Calculated properties

Task: estimate the r²SCAN+SOC result for CuAuSn (I4/mmm) (+4.5% uniaxial strain along [110]).
Answer: volume 18.3 Å³/atom

Task: estimate the DFT-PBEsol result for SrV2O6 (C2/m).
Answer: volume 16.4 Å³/atom
In experiments on SrV2O6 (Pnma), the volume is 12.49 Å³/atom (diffraction).